Calculated properties

MACE-MPA-0 (machine-learned potential) run on CoPt2Si6 (cobalt platinum silicide) (#164) finished: volume per atom = 15.2 Å³ per atom
WC run on body-centered cubic Ni finished: volume per atom = 10.5 Å³ per atom; vs experiment: Ni (Fm-3m): volume 10.94 Å³/atom (293 K, diffraction)